Computed values

NaNCO (space group R3m) (+1% biaxial strain parallel to (11$\bar{2}$0)) was studied in r2SCAN, where its unit-cell parameter a equals 3.580 Å, its length of lattice vector c equals 15.22 Å, its ρ equals 1.935 g/cm³, its average nearest-neighbor distance ⟨d$_{NN}$⟩ equals 1.506 Å, its minimum distance from Na to its nearest neighbors equals 2.428 Å and its maximum first-shell bond length around sodium equals 2.478 Å. Experimentally, unstrained NaNCO (F5_1 type, R3m) has a density of 1.937 g/cm³. Experimentally, unstrained NaNCO (R3m) has a = 3.576, c = 15.1 Å.
B2 cobalt aluminide was studied in PBEsol, where its unit-cell parameter a equals 2.823 Å, its ρ equals 6.345 g/cm³, its average nearest-neighbor distance ⟨d$_{NN}$⟩ equals 2.444 Å, its minimum distance from Co to its nearest neighbors equals 2.444 Å and its maximum first-shell bond length around cobalt equals 2.444 Å. Experimentally, it has a = 2.854 Å (β) and a density of 6.14 g/cm³ (B2, from lattice parameters).
Within PBEsol, AlB2-type yttrium diboride is found to have a unit-cell parameter a of 3.274 Å, a length of lattice vector c of 3.821 Å, a ρ of 5.174 g/cm³, an average nearest-neighbor distance ⟨d$_{NN}$⟩ of 2.156 Å and an average distance between Y and its 12 nearest neighbours of 2.688 Å. Experimentally, it has a = 3.304, c = 3.843 Å (polycrystal, X-ray diffraction) and a density of 5.07 g/cm³ (AlB2 type, X-ray density).
AlBAs$_2$ (space group R3m) (+1.6% biaxial strain parallel to (0001)) was studied in PBEsol, where its unit-cell parameter a equals 3.737 Å, its length of lattice vector c equals 18.49 Å, its ρ equals 4.179 g/cm³, its average nearest-neighbor distance ⟨d$_{NN}$⟩ equals 2.193 Å, its minimum distance from As to its nearest neighbors equals 2.074 Å and its maximum first-shell bond length around arsenic equals 2.463 Å.
Within r2SCAN, silicon is found to have a unit-cell parameter a of 5.440 Å, a ρ of 2.318 g/cm³, an average nearest-neighbor distance ⟨d$_{NN}$⟩ of 2.356 Å and a shortest Si nearest-neighbor distance of 2.356 Å. In experiments on it, a = 5.42 Å (diamond, 290 K) and the density is 2.33 g/cm³ (diamond type).
Zr$_2$Ag (space group I4/mmm) was studied in PBEsol, where its unit-cell parameter a equals 3.204 Å, its length of lattice vector c equals 12.02 Å, its ρ equals 7.819 g/cm³ and its average nearest-neighbor distance ⟨d$_{NN}$⟩ equals 2.991 Å. In experiments on Zr2Ag (I4/mmm), a = 3.246, c = 12.004 Å (X-ray powder diffraction).
Within PBEsol, D022 TiAl3 (space group I4/mmm) is found to have a unit-cell parameter a of 3.815 Å, a length of lattice vector c of 8.556 Å, a ρ of 3.436 g/cm³, an average nearest-neighbor distance ⟨d$_{NN}$⟩ of 2.698 Å, a minimum distance from Ti to its nearest neighbors of 2.698 Å and a maximum first-shell bond length around titanium of 2.866 Å. When it is measured, a = 3.85, c = 8.59 Å (D0_22) and the density is 3.35 g/cm³.
zinc telluride (-0.5% biaxial strain parallel to (111)) was studied in PBEsol, where its unit-cell parameter a equals 6.052 Å, its ρ equals 5.783 g/cm³, its average nearest-neighbor distance ⟨d$_{NN}$⟩ equals 2.619 Å, its minimum distance from Zn to its nearest neighbors equals 2.619 Å, its maximum first-shell bond length around zinc equals 2.625 Å and its out-of-plane strain normal to (111) equals 0.385 %. In experiments on unstrained ZnTe (F-43m), a = 6.104 Å (300 K). In experiments on unstrained ZnTe (cubic, F-43m), the density is 5.51 g/cm³ (298 K).
zinc-blende GaAs (space group F-43m) (at 6 GPa) was studied in PBEsol, where its unit-cell parameter a equals 5.525 Å, its ρ equals 5.697 g/cm³, its average nearest-neighbor distance ⟨d$_{NN}$⟩ equals 2.392 Å, its minimum distance from As to its nearest neighbors equals 2.392 Å, its maximum first-shell bond length around arsenic equals 2.392 Å and its volume change equals -7.028 %. Measurements on GaAs (zincblende, F-43m) at ambient pressure find a = 5.653 Å (table headed low temperature) and a density of 5.31 g/cm³ (300 K).
Within PBEsol, AlB2-type titanium diboride is found to have a unit-cell parameter a of 3.019 Å, a length of lattice vector c of 3.185 Å, a ρ of 4.589 g/cm³, an average nearest-neighbor distance ⟨d$_{NN}$⟩ of 1.949 Å and an average distance between Ti and its 12 nearest neighbours of 2.361 Å. When it is measured, a = 3.026 Å (hexagonal) and the density is 4.52 g/cm³ (AlB2 type, X-ray density).
molybdenum was studied in PBEsol, where its unit-cell parameter a equals 3.132 Å, its ρ equals 10.37 g/cm³, its average nearest-neighbor distance ⟨d$_{NN}$⟩ equals 2.712 Å and its average distance between Mo and its 8 nearest neighbours equals 2.712 Å. As measured, it has a = 3.141 Å (polycrystal, arc melted) and a density of 10.21 g/cm³ (bcc, 273 K).
Within PBEsol, PtCu (space group I4$_1$/amd) is found to have a unit-cell parameter a of 3.756 Å, a length of lattice vector c of 7.586 Å, a ρ of 16.05 g/cm³ and an average nearest-neighbor distance ⟨d$_{NN}$⟩ of 2.656 Å. In the lab, PtCu (hongshiite, R-3m) shows a density of 15.63 g/cm³.
silicon carbide (space group P3m1) was studied in PBEsol, where its unit-cell parameter a equals 3.080 Å, its length of lattice vector c equals 12.60 Å, its ρ equals 3.216 g/cm³, its average nearest-neighbor distance ⟨d$_{NN}$⟩ equals 1.886 Å, its minimum distance from Si to its nearest neighbors equals 1.885 Å and its maximum first-shell bond length around silicon equals 1.895 Å. When SiC (6H, P63mc) is measured, the density is 3210 kg/m³ (300 K).
NaInS$_2$ (space group R$\bar{3}$m) was studied in PBEsol, where its unit-cell parameter a equals 3.800 Å, its length of lattice vector c equals 19.89 Å, its ρ equals 4.045 g/cm³ and its average nearest-neighbor distance ⟨d$_{NN}$⟩ equals 2.694 Å. In experiments on NaInS2 (R-3m), a = 3.803, c = 19.89 Å (α-NaFeO2 type, X-ray diffraction).
Within PBEsol, B2 ScAg (under 2.5 GPa pressure) is found to have a unit-cell parameter a of 3.354 Å, a ρ of 6.728 g/cm³, an average nearest-neighbor distance ⟨d$_{NN}$⟩ of 2.904 Å, a minimum distance from Ag to its nearest neighbors of 2.904 Å, a maximum first-shell bond length around silver of 2.904 Å and a volume change of -2.495 %. Experimentally, ScAg (CsCl type, Pm-3m) at ambient pressure has a = 3.412 Å (298 K).
potassium iodide (space group Fm$\bar{3}$m) was studied in PBEsol, where its unit-cell parameter a equals 7.015 Å, its ρ equals 3.194 g/cm³, its average nearest-neighbor distance ⟨d$_{NN}$⟩ equals 3.508 Å and its average distance between I and its 6 nearest neighbours equals 3.508 Å. Experiment gives KI (Fm-3m) a = 7.07 Å (298 K) and a density of 3.12 g/cm³ (cubic, 298 K).
Within PBEsol, delafossite AgInO2 (space group R-3m) (at 5 GPa) is found to have a unit-cell parameter a of 3.229 Å, a length of lattice vector c of 18.73 Å, a ρ of 7.500 g/cm³, an average nearest-neighbor distance ⟨d$_{NN}$⟩ of 2.068 Å, a minimum distance from Ag to its nearest neighbors of 2.038 Å and a maximum first-shell bond length around silver of 2.038 Å. In experiments on AgInO2 (R-3m) at ambient pressure, a = 3.277, c = 18.878 Å (diffraction).
L12 Ni$_3$Ge was studied in PBEsol, where its unit-cell parameter a equals 3.525 Å, its ρ equals 9.430 g/cm³, its average nearest-neighbor distance ⟨d$_{NN}$⟩ equals 2.492 Å, its minimum distance from Ni to its nearest neighbors equals 2.492 Å and its maximum first-shell bond length around nickel equals 2.492 Å. Experimentally, it has a = 3.556 Å (Cu3Au type).
Within PBEsol, α-tungsten carbide (under 7.5 GPa pressure) is found to have a unit-cell parameter a of 2.880 Å, a length of lattice vector c of 2.813 Å, a ρ of 16.09 g/cm³, an average nearest-neighbor distance ⟨d$_{NN}$⟩ of 2.178 Å, a minimum distance from W to its nearest neighbors of 2.178 Å and a maximum first-shell bond length around tungsten of 2.178 Å. Experiment gives WC (P-6m2) at ambient pressure a density of 15.63 g/cm³ (given as specific gravity). Experiment gives WC (hexagonal WC, P-6m2) at ambient pressure a = 2.906, c = 2.837 Å (ceramic, X-ray diffraction).
LiPd$_2$Sn (space group Fm$\bar{3}$m) was studied in PBEsol, where its unit-cell parameter a equals 6.252 Å, its ρ equals 9.201 g/cm³ and its average nearest-neighbor distance ⟨d$_{NN}$⟩ equals 2.707 Å. Experiment gives it a = 6.264 Å (diffraction).
orthorhombic silicon disulfide (+3.6% uniaxial strain parallel to [100]) was studied in PBE+D3(BJ), where its unit-cell parameter a equals 5.578 Å, its cell parameter along the b axis equals 9.248 Å, its length of lattice vector c equals 5.530 Å, its ρ equals 2.147 g/cm³, its average nearest-neighbor distance ⟨d$_{NN}$⟩ equals 2.142 Å and its minimum distance from S to its nearest neighbors equals 2.142 Å. Experiment gives SiS2 (Ibam) a = 5.564 Å (structure determination, on the paper's own axes). Experiment gives unstrained SiS2 (orthorhombic, Ibam) a density of 2.02 g/cm³.
Within PBEsol, zinc-blende boron phosphide (space group F$\bar{4}$3m) is found to have a unit-cell parameter a of 4.521 Å, a ρ of 3.002 g/cm³, an average nearest-neighbor distance ⟨d$_{NN}$⟩ of 1.958 Å and an average distance between B and its 4 nearest neighbours of 1.958 Å. Experimentally, it has a = 4.538 Å (zinc blende, single crystal, 100 K, single-crystal XRD) and a density of 2.97 g/cm³ (cubic).
Within PBEsol, calcite-type zinc carbonate is found to have a unit-cell parameter a of 4.665 Å, a length of lattice vector c of 14.88 Å, a ρ of 4.454 g/cm³ and an average nearest-neighbor distance ⟨d$_{NN}$⟩ of 1.456 Å. Experiment gives it a = 4.653, c = 15.026 Å (smithsonite) and a density of 4.44 g/cm³ (trigonal, 298 K).
Within PBEsol, hcp Sr (space group P63/mmc) is found to have a unit-cell parameter a of 4.179 Å, a length of lattice vector c of 6.921 Å, a ρ of 2.779 g/cm³ and an average nearest-neighbor distance ⟨d$_{NN}$⟩ of 4.179 Å. Experiment gives it a = 4.32, c = 7.06 Å (β (hcp), high-temperature phase) and a density of 2.55 g/cm³ (hcp, 521 K, X-ray).
GaAlP$_2$ (space group P$\bar{4}$m2) (+1.2% biaxial strain parallel to (110)) was studied in PBEsol, where its unit-cell parameter a equals 3.858 Å, its length of lattice vector c equals 5.512 Å, its ρ equals 3.213 g/cm³, its average nearest-neighbor distance ⟨d$_{NN}$⟩ equals 2.370 Å, its minimum distance from P to its nearest neighbors equals 2.370 Å and its maximum first-shell bond length around phosphorus equals 2.371 Å.
BaGaGeH (space group P3m1) was studied in PBEsol, where its unit-cell parameter a equals 4.309 Å, its length of lattice vector c equals 5.080 Å, its ρ equals 5.706 g/cm³ and its average nearest-neighbor distance ⟨d$_{NN}$⟩ equals 2.138 Å. In the lab, it shows a = 4.334, c = 5.189 Å (diffraction).
Within PBEsol, T2-MgAl$_2$C$_2$ (-1% uniaxial strain parallel to [11$\bar{2}$0]) is found to have a unit-cell parameter a of 3.376 Å, a length of lattice vector c of 5.780 Å, a ρ of 2.998 g/cm³, an average nearest-neighbor distance ⟨d$_{NN}$⟩ of 2.091 Å, a minimum distance from Mg to its nearest neighbors of 2.472 Å and a maximum first-shell bond length around magnesium of 2.806 Å. As measured, unstrained MgAl2C2 (P-3m1) has a = 3.377 Å.
Within r2SCAN, B2NP (space group P-4m2) (-0.5% uniaxial strain along [001]) is found to have a unit-cell parameter a of 2.905 Å, a length of lattice vector c of 4.115 Å, a ρ of 3.185 g/cm³, an average nearest-neighbor distance ⟨d$_{NN}$⟩ of 1.736 Å, a minimum distance from N to its nearest neighbors of 1.687 Å and a maximum first-shell bond length around nitrogen of 1.687 Å.
Ba (space group Im-3m) (at 1.5 GPa) was studied in PBEsol, where its unit-cell parameter a equals 4.667 Å, its ρ equals 4.486 g/cm³, its average nearest-neighbor distance ⟨d$_{NN}$⟩ equals 4.042 Å, its minimum distance from Ba to its nearest neighbors equals 4.042 Å, its maximum first-shell bond length around barium equals 4.042 Å and its volume change equals -12.62 %. In the lab, Ba (Im-3m) at ambient pressure shows a density of 3.65 g/cm³ (293 K). In the lab, Ba (bcc, Im-3m) at ambient pressure shows a = 5.03 Å.
palladium ditelluride (space group P$\bar{3}$m1) (+2.4% biaxial strain parallel to (0001)) was studied in PBEsol, where its unit-cell parameter a equals 4.137 Å, its length of lattice vector c equals 4.930 Å, its ρ equals 8.218 g/cm³, its average nearest-neighbor distance ⟨d$_{NN}$⟩ equals 2.719 Å, its minimum distance from Te to its nearest neighbors equals 2.719 Å and its maximum first-shell bond length around tellurium equals 2.719 Å. Measurements on unstrained PdTe2 (Cd(OH)2 (C6) type, P-3m1) find a density of 8.3 g/cm³ (single crystal, X-ray density). Measurements on unstrained PdTe2 (CdI2 type, P-3m1) find a = 4.037, c = 5.132 Å (300 K, powder XRD refinement).
WC-type niobium nitride (space group P$\bar{6}$m2) (+2% biaxial strain parallel to (11$\bar{2}$0)) was studied in PBEsol, where its unit-cell parameter a equals 2.971 Å, its length of lattice vector c equals 2.914 Å, its ρ equals 8.095 g/cm³, its average nearest-neighbor distance ⟨d$_{NN}$⟩ equals 2.232 Å, its minimum distance from N to its nearest neighbors equals 2.232 Å and its maximum first-shell bond length around nitrogen equals 2.257 Å. Measurements on unstrained NbN (WC type, P-6m2) find a = 2.95 Å (Nb-rich limit of homogeneity range). Measurements on unstrained NbN (phase not stated) find a density of 8470 kg/m³, or 8.47 g/cm³.
Within PBEsol, zinc-blende beryllium selenide (space group F$\bar{4}$3m) is found to have a unit-cell parameter a of 5.132 Å, a ρ of 4.323 g/cm³, an average nearest-neighbor distance ⟨d$_{NN}$⟩ of 2.222 Å and an average distance between Be and its 4 nearest neighbours of 2.222 Å. Experiment gives it a = 5.14 Å (cF8) and a density of 4.315 g/cm³ (sphalerite).